{"formula": "In2PAs(11-20) surface", "sg": "R3m", "case": "t_film = 8.6 Å", "xc": "GGA-PBEsol", "CBM depth below vacuum [eV]": 4.14}
{"formula": "InN(110) surface", "sg": "F-43m", "case": "t_film = 5.3 Å", "xc": "revPBE+D3(BJ)", "CBM depth below vacuum [eV]": 4.32, "observed": "InN (P63mc): electron affinity = 5.8 eV"}
{"formula": "Cu2InAlO4", "sg": "P-3m1", "case": "(11-20) surface, 4.7 Å film", "xc": "GGA-PBE", "CBM depth below vacuum [eV]": 4.24}
{"formula": "MgHg2SeTe2(100) surface", "sg": "I-4m2", "case": "t_film = 6.9 Å", "xc": "GGA-PBE", "CBM depth below vacuum [eV]": 4.33}
{"formula": "Zn2MgSe3(010) surface", "sg": "Imm2", "case": "t_film = 18.3 Å", "xc": "HSE06@PBE", "CBM depth below vacuum [eV]": 3.82}
{"formula": "zinc-blende InP", "sg": "F-43m", "case": "(110) surface, 12.5 Å film", "xc": "GGA-PBEsol", "CBM depth below vacuum [eV]": 4.11, "observed": "electron affinity = 4.4 eV ((110) face, derived from the photoelectric threshold)"}
{"formula": "CdHgS2", "sg": "R3m", "case": "(11-20) surface, 4.2 Å film", "xc": "GGA-PBEsol", "CBM depth below vacuum [eV]": 4.27}
{"formula": "Zn4MgTe5(11-20) surface", "sg": "R3m", "case": "t_film = 4.3 Å", "xc": "WC", "CBM depth below vacuum [eV]": 3.20}
{"formula": "ZnMgO2(11-20) surface", "sg": "P3m1", "case": "t_film = 8.2 Å", "xc": "GGA-PBEsol", "CBM depth below vacuum [eV]": 3.65}
{"formula": "Bi2Te3", "sg": "R-3m", "case": "free-standing 2D crystal, 1L nanosheet", "xc": "PBE+D3(BJ)", "CBM depth below vacuum [eV]": 4.31, "observed": "Bi2Te3 (R-3m): electron affinity = 5.2 eV"}
{"formula": "Sc2AlN3(001) surface", "sg": "Immm", "case": "t_film = 9.2 Å", "xc": "GGA-PBE", "CBM depth below vacuum [eV]": 2.38}
{"formula": "Si3GeSn2", "sg": "Imm2", "case": "(100) surface, 8.3 Å film, hydrogen-capped", "xc": "HSE", "CBM depth below vacuum [eV]": 3.42}
{"formula": "wurtzite InSb(11-20) surface", "sg": "P63mc", "case": "t_film = 9.2 Å", "xc": "r²SCAN", "CBM depth below vacuum [eV]": 3.70, "observed": "InSb (phase not stated): electron affinity = 4.59 eV (77 K)"}
{"formula": "In4O3Te3", "sg": "Cm", "case": "(010) surface, 8.3 Å film", "xc": "GGA-PBEsol", "CBM depth below vacuum [eV]": 4.69}
{"formula": "Al4TeSeS2", "case": "sheet", "xc": "HSE", "remark": "doubtful", "CBM depth below vacuum [eV]": 3.65}
{"formula": "PdTeSe", "sg": "P3m1", "case": "(11-20) surface, 3.9 Å film", "xc": "r2SCAN+rVV10", "CBM depth below vacuum [eV]": 4.12}
{"formula": "SnHf2S5O", "case": "free-standing 2D crystal", "xc": "GGA-PBEsol", "remark": "doubtful", "CBM depth below vacuum [eV]": 5.15}
{"formula": "GaInO3(0001) surface", "sg": "R-3", "case": "t_film = 18.8 Å", "xc": "HSE06@PBE", "CBM depth below vacuum [eV]": 4.23}
{"formula": "HfO2", "case": "(001)-oriented slab, ca. 10 Å thick", "xc": "r²SCAN", "CBM depth below vacuum [eV]": 2.00}
{"formula": "As2Te3", "case": "neutral Te(As) in a sheet, 30-atom supercell", "xc": "LDA", "remark": "doubtful", "CBM depth below vacuum [eV]": 4.22}
{"formula": "Sn7S2Se5(100) surface", "sg": "C2/m", "case": "t_film = 8.4 Å", "xc": "r²SCAN", "CBM depth below vacuum [eV]": 4.60}
{"formula": "4H-SiC(10-10) surface", "case": "film thickness: 5.3 Å, termination: H", "xc": "PBE0@PBE", "CBM depth below vacuum [eV]": 1.22}
{"formula": "Sb2O2BrI", "sg": "P4mm", "case": "free-standing 2D crystal, layer count 2", "xc": "RPBE+D3", "remark": "doubtful", "CBM depth below vacuum [eV]": 6.13}
{"formula": "ZrO2", "case": "(010)-oriented slab, thickness ~8 Å, Ti replacing the outermost Zr atoms", "xc": "TPSS", "CBM depth below vacuum [eV]": 2.55}
{"formula": "MoW2S6", "sg": "Cm", "case": "free-standing 2D crystal, 1L nanosheet", "xc": "HSE06@PBE", "CBM depth below vacuum [eV]": 3.51}
{"formula": "AlGa2P2As(11-20) surface", "sg": "P3m1", "case": "t_film = 7.9 Å", "xc": "PBE+D3(BJ)", "CBM depth below vacuum [eV]": 4.18}
{"formula": "AlSc3N4(11-20) surface", "sg": "R-3m", "case": "t_film = 7.8 Å", "xc": "LDA", "CBM depth below vacuum [eV]": 3.56}
{"formula": "Ga2O3", "case": "(100)-oriented slab, thickness ~12 Å, Al replacing the outermost Ga atoms", "xc": "GGA-PBE", "CBM depth below vacuum [eV]": 4.36}
{"formula": "wurtzite MgTe(11-20) surface", "case": "t_film = 13.8 Å", "xc": "HSE", "CBM depth below vacuum [eV]": 3.00}
{"formula": "PtSn2ZrSe8", "sg": "P2/m", "case": "free-standing 2D crystal, layer count 2", "xc": "r2SCAN+D3(BJ)", "CBM depth below vacuum [eV]": 5.43}
{"formula": "beta-Ga2Se3(010) surface", "sg": "Cc", "case": "t_film = 5.8 Å", "xc": "GGA-PBE", "CBM depth below vacuum [eV]": 3.98}
{"formula": "ZrSiC2(11-20) surface", "sg": "R3m", "case": "t_film = 9.9 Å", "xc": "GGA-PBE", "CBM depth below vacuum [eV]": 2.86}